GGA-PBEsol predicts that HfZrTi2Si4 in Pm, No. 6 has a V/N of 15.9 Å³/atom.
GGA-PBE gives ordered W0.5Mo0.5Ru3 in P-6m2, No. 187 a V/N of 14.3 Å³/atom.
SevenNet-0 (machine-learned potential) predicts that Ba2TiVS6 in P-3m1, No. 164 (ε_biax = +2% in the (0001) plane) has a V/N of 23.9 Å³/atom.
LDA gives LiRu6P4 in P-6m2 a V/N of 13.1 Å³/atom.
GGA-PBEsol gives GeSb2Te4 in R-3m, No. 166 (ε_biax = -1% in the (0001) plane) a V/N of 28.6 Å³/atom.
WC gives beta-Sn3N4 in P6_3/m, No. 176 a V/N of 17.0 Å³/atom.
When HgCl (I4/mmm) is measured, the volume is 27.35 Å³/atom (diffraction). r2SCAN+D3(BJ) gives HgCl in Pm-3m, No. 221 a V/N of 23.0 Å³/atom.
GGA-PBE gives ScNb2Co5B2 in Cmmm, No. 65 a V/N of 11.7 Å³/atom.
GGA-PBEsol gives GaBNAs in P3m1, No. 156 a V/N of 12.7 Å³/atom.
PET-MAD-S 1.6 (machine-learned potential) gives GaAl2Cl9 in P-3m1 a V/N of 25.6 Å³/atom.
GGA-PBE predicts that Pb2TiSnO6 in Fm-3m, No. 225 has a V/N of 13.2 Å³/atom.
GGA-PBEsol gives B5AsSb4 in R3m, No. 160 a V/N of 17.1 Å³/atom.
PET-OMAD-S (machine-learned potential) predicts that Zn5SSe3Te in Imm2, No. 44 (ε_biax = -0.8% in the (001) plane) has a V/N of 22.6 Å³/atom.
LDA predicts that ordered Ga0.75Al0.25Sb in P3m1, No. 156 has a V/N of 27.8 Å³/atom.
PBE+D3(BJ) gives BiSbTe2 in P3m1, No. 156 a V/N of 32.4 Å³/atom.
In the lab, unstrained Na2Ti2Sb2O (I4/mmm) shows a volume of 20.40 Å³/atom (diffraction). MACE-MPA-0 (machine-learned potential) gives Na2Ti2Sb2O in I4/mmm (+1.2% biaxial strain in the (001) plane) a V/N of 20.7 Å³/atom.
GGA-PBEsol predicts that ordered Al0.75In0.25N in I4/mmm, No. 139 has a V/N of 9.5 Å³/atom.
MACE-MPA-0 (machine-learned potential) gives CdZnGeO4 in Imma, No. 74 (ε_biax = +1.5% in the (010) plane) a V/N of 12.3 Å³/atom.
GGA-PBEsol gives CuGaSSe in Cc, No. 9 (under 2 GPa pressure) a V/N of 19.4 Å³/atom.
GGA-PBEsol gives Ru3IrO8 in C2/m (+0.75% biaxial strain in the (001) plane) a V/N of 10.4 Å³/atom.
r²SCAN predicts that SnZnO2 in P3m1 (at 12 GPa) has a V/N of 13.0 Å³/atom.
Measurements on RuTa (Pm-3m) find a volume of 16.19 Å³/atom (diffraction). r2SCAN+rVV10 predicts that B2 RuTa has a V/N of 15.7 Å³/atom.
GGA-PBEsol gives Hf2CoNiSi2 in R3m, No. 160 a V/N of 15.6 Å³/atom.
LDA predicts that Ga2NP in Amm2, No. 38 has a V/N of 17.2 Å³/atom.
GGA-PBEsol gives Mn2PtNi5 in Cmmm, No. 65 (uniaxial [100] strain of -1%) a V/N of 11.4 Å³/atom.
r²SCAN predicts that NaLaPb2O6 in I-42m, No. 121 has a V/N of 14.5 Å³/atom.
Stillinger-Weber (force field) predicts that HgCd3S4 in Cm has a V/N of 24.9 Å³/atom.
PW91 predicts that ordered Ga0.5Al0.5P in R3m, No. 160 (ε_biax = +1.5% in the (0001) plane) has a V/N of 21.5 Å³/atom.
GGA-PBEsol predicts that In2Al4As4BiP in P3m1, No. 156 (under 1.5 GPa pressure) has a V/N of 24.7 Å³/atom.
PET-OMAD-S (machine-learned potential) gives HfV2WN4 in P3m1, No. 156 (under 4.5 GPa pressure) a V/N of 9.4 Å³/atom.
GFN1-xTB (tight binding) predicts that InAl2P3 in P3m1, No. 156 (under 6 GPa pressure) has a V/N of 21.5 Å³/atom.
PET-OMAD-S (machine-learned potential) gives ordered Hf0.5Ti0.5O2 in P-42_1m, No. 113 a V/N of 11.3 Å³/atom.